According to r²SCAN+rVV10, ilmenite-type TiSnO3 (R-3) has a bulk modulus of 44 GPa. When it is measured, the bulk modulus is 23 GPa (synchrotron powder diffraction in a diamond anvil cell to 19 GPa).
At the Boltzmann equation in r²SCAN+rVV10, with Zn's mass set to 24.3 level, Mg2 Te3 Zn1 (Cc) (temperature: 300, mass of: Zn, mass: 24.3) shows a share of the heat-carrying phonons' scattering that is by four-phonon collisions at 300 K by the Boltzmann equation in r2SCAN, with one element's mass changed of 17.0 %, a free path beyond which half of the heat is carried at 300 K by the Boltzmann equation in r2SCAN, with one element's mass changed of 153.5 nm, a lattice thermal conductivity along a at 300 K by the Boltzmann equation in r2SCAN, with one element's mass changed of 11.12 W/(m K), a lattice thermal conductivity along b at 300 K by the Boltzmann equation in r2SCAN, with one element's mass changed of 9.64 W/(m K) and a lattice thermal conductivity along c at 300 K by the Boltzmann equation in r2SCAN, with one element's mass changed of 11.08 W/(m K).
At the strained cells' levels (r²SCAN, without spin-orbit coupling) level, Mg3 O4 Zn1 (Pmn2₁) shows a holes' deformation potential of 2.0 eV.
According to r²SCAN+rVV10, Ca3 Li1 Te4 (Pm3̄m) (wavelength: 633, thickness: 10) has a contrast of the reflectance between polarisations at 633 nm of 0 points.
According to r²SCAN, tantalum diantimonide (TaSb₂) (C2/m) has a computed band gap of 0.0 eV. In the lab, it shows a band gap of 0 eV (a metal, no gap).
According to r²SCAN, the CsCl-type cesium auride(211) surface (Pm3̄m) has a surface energy of 0.2 J/m².
At the r²SCAN+rVV10 level, Au1 Ni1 Sn2 (P3̄m1) shows a formation energy of -0.2 eV per atom.
At the r²SCAN level, the Hg1 Mg1 S4 Zn2(103) surface (I4̄) shows a surface energy of 0.7 J/m².
At the r²SCAN level, Ga3 Pt1 Y1 (I4mm) shows a computed band gap of 0.0 eV.
According to r²SCAN, intrinsic part, bands filled at 300 K, Zr3Ta2C5 (R-3m) has a spin Hall conductivity in r2SCAN with the spin along its own flow of 27 ħ/e S/cm and a spin Hall conductivity in r2SCAN of -73 ħ/e S/cm.
At the HSE level, Na2CrO4 (Cmcm) shows a computed least direct gap of 4.28 eV.
At the r²SCAN level, Ra5Nb4O15 (P-3m1) shows an electronic permittivity by r2SCAN of 4.61.
According to r²SCAN, orthorhombic thulium orthochromite has a density of 8.41 g/cm³ and an energy above competing phases of -41 meV/atom.
According to r²SCAN, Au2 Ba1 Cd3 (C2/m) has a magnetic moment of 0.0 μB per atom.
At the r²SCAN level, the (110) surface of Ca7Ge3N2 (Cmmm) shows a surface energy of 0.7 J/m².
According to r²SCAN, La1 S6 Y3 (R3̄) has an electronic permittivity by r2SCAN of 5.41.
According to r²SCAN+U, ilmenite-type MgMnO₃ has a volume of 10 Å³ per atom.
At the HSE level, KNaNbOF5 (P4/nmm) shows a computed least direct gap of 6.50 eV and a computed band gap with spin-orbit coupling of 6.49 eV.
According to r²SCAN, the Ge10 Y11(103) surface (I4/mmm) has a work function of 2.9 eV.
At the G₀W₀@r²SCAN level, Ag6 In1 Mg3 (P2₁/m) shows a lifetime of electrons at 2 eV by G0W0 of 15.5 fs, an inelastic mean free path of electrons at 2 eV by G0W0 of 12.0 nm, an inelastic mean free path of electrons at 5 eV by G0W0 of 2.81 nm, a lifetime of holes at 2 eV by G0W0 of 10.8 fs and an inelastic mean free path of holes at 2 eV by G0W0 of 10.8 nm.
At the r²SCAN+DMFT at 600 K with a fixed double counting level, Co1 Ru8 (I4/mmm) (remark: with mostly assumed scattering) shows a paramagnet's electronic thermal conductivity at 600 K by DMFT of 129.0 W/(m K).
At the r²SCAN level, the (001) surface of LaRhGe2 (Cmcm) shows a work function of 3.9 eV.
According to Boltzmann equation in r²SCAN+rVV10, with C's mass set to 36, C1 Er2 Te1 (P6₃/mmc) (temperature: 300, mass of: C, mass: 36.0) has a mean width of the phonons, as a share of their frequency, at 300 K by the Boltzmann equation in r2SCAN, with one element's mass changed of 2.24 %, a share of the lattice thermal conductivity that is tunnelling between modes at 300 K by the Boltzmann equation in r2SCAN, with one element's mass changed of 3.14 %, a share of the heat-carrying phonons' scattering that is by four-phonon collisions at 300 K by the Boltzmann equation in r2SCAN, with one element's mass changed of 5.6 % and a free path beyond which half of the heat is carried at 300 K by the Boltzmann equation in r2SCAN, with one element's mass changed of 16.3 nm.
At the r²SCAN level, Ag1 Ga1 Li1 (P6₃/mmc) shows a density of 6.25 g/cm³, an energy above competing phases of 53 meV/atom, a cohesive energy of 2.63 eV/atom and a states at Fermi level of 0.27 per eV per atom.
At the r²SCAN level, monoclinic lanthanum tantalate shows a volume of 14 Å³ per atom. As measured, LaTaO4 (P21/c) has a volume of 13.59 Å³/atom (diffraction).
According to HSE06, with r²SCAN's spin-orbit correction, lead bismuth oxybromide (PbBiO₂Br) (I4mm) has a computed band gap in the photodiode of 2.39 eV.
According to r²SCAN, the (311) surface of Ta8CN7 (Fm-3m) (remark: perhaps lowered by a distortion) has a surface energy of 1.5 J/m².
At the Boltzmann equation in the hybrid HSE06 level, Be1 O2 Zn1 (I4̄2d) shows a share of the lattice thermal conductivity that is tunnelling between modes at 300 K by the Boltzmann equation in HSE06 of 1.00 %, a ratio of the best direction's lattice thermal conductivity to the worst's at 300 K by the Boltzmann equation in HSE06 of 1.16, a lattice thermal conductivity in its worst direction at 300 K by the Boltzmann equation in HSE06 of 23.82 W/(m K), a mean width of the phonons, as a share of their frequency, at 300 K by the Boltzmann equation in HSE06 of 0.90 % and a mean lattice thermal conductivity in HSE06 at 300 K of 26.3 W/(m K).
At the GGA-PBEsol level, Au3 Pd4 (Immm) shows a density of 15.50 g/cm³, an energy above competing phases of 9 meV/atom and a states at Fermi level of 1.04 per eV per atom.
At the perturbation theory (r²SCAN) level, wurtzite cadmium sulfide (P6₃mc) (temperature: 900, bands: hse06, carriers: holes, doping: 19) shows an electronic permittivity, as AMSET was given it of 5.4.
At the r²SCAN+rVV10 level, Ca5In2Sb6 (Pbam) shows a computed Kane energy of the transition across the least direct gap of 0.02 eV.
According to HSE, Cd3 Mg1 Se4 (I4̄2m) has a computed least direct gap of 2.04 eV.